First-principles data

* HfZrZn₆ in Fm-3m: r2SCAN volume 16 Å³/atom
* Rb₂NiBr₆ in P2/m: r²SCAN+rVV10 volume 33 Å³/atom
* α-titanium nitride bromide: r2SCAN volume 19 Å³/atom; vs experiment: volume = 18.26 Å³/atom (diffraction)
* ScNi4Si in Cmmm: r2SCAN volume 12 Å³/atom
* potassium zirconate (K₂ZrO₃) in C2/m: r²SCAN+rVV10 volume 15 Å³/atom; vs experiment: K2ZrO3 (Pnma): volume = 18.20 Å³/atom (diffraction)
* Ba₂SeS in R-3m: PBE volume 35 Å³/atom
* Li3MgTaO5 in P-1: r2SCAN volume 9 Å³/atom
* Pt₂ZnAl in Fm-3m: r2SCAN volume 14 Å³/atom
* Ti₂W₃SiC₄ in P-6m2: PBE volume 11 Å³/atom
* YNiAl₃ in Pnma: r2SCAN volume 17 Å³/atom
* Fe3SnC in Pm-3m: PBE volume 11 Å³/atom
* CdThF6 in Cmmm: r2SCAN volume 13 Å³/atom